First-principles data

DFT (PBEsol) run on Heusler HfPd2Sn (Fm-3m) finished: volume = 17.3 Å³ per atom
DFT (PBEsol) run on Ga3P2As (P3m1), under biaxial strain of -2.25% in the (0001) plane finished: volume = 20.2 Å³ per atom
r2SCAN meta-GGA run on Ti4WNi3 (P4/mmm) finished: volume = 14.0 Å³ per atom
r2SCAN+D3(BJ) run on Au2P2TeSe3 (P1) finished: volume = 24.6 Å³ per atom
DFT-LDA run on PbZn4S2Se3 (R3m) finished: volume = 22.9 Å³ per atom
DFT (PBEsol) run on TaNb3Ni2 (Fmm2) finished: volume = 15.2 Å³ per atom
r2SCAN+rVV10 run on Ni6BSi2 (P-62m) finished: volume = 9.9 Å³ per atom [experiment: volume = 10.38 Å³/atom (diffraction)]
AM05 run on Mg2BiS (R-3m) finished: volume = 22.5 Å³ per atom
r2SCAN+rVV10 run on AgAlSnS4 (I-4) finished: volume = 23.6 Å³ per atom
HSE06 hybrid DFT run on BaAlIn2Ge (Imm2) finished: volume = 26.8 Å³ per atom
BEEF-vdW run on cobalt monoboride (CoB) (Pnma) finished: volume = 7.8 Å³ per atom [experiment: volume = 7.86 Å³/atom (diffraction)]
SevenNet-0 (machine-learned potential) run on SrAuGe3 (I4mm) finished: volume = 22.5 Å³ per atom
DFT-LDA run on magnesium metasilicate (MgSiO3) (P21/m) finished: volume = 10.8 Å³ per atom [experiment: MgSiO3 (Pbca): volume = 10.41 Å³/atom (diffraction)]
r2SCAN meta-GGA run on Ti6Ga2O (Fm-3m) finished: volume = 14.8 Å³ per atom
DFT (PBEsol) run on InAlN2 (R-3m), at 3 GPa finished: volume = 10.3 Å³ per atom
r2SCAN+SOC run on Cs2ZnF5 (P4/mmm), under biaxial strain of -2% in the (001) plane finished: volume = 20.8 Å³ per atom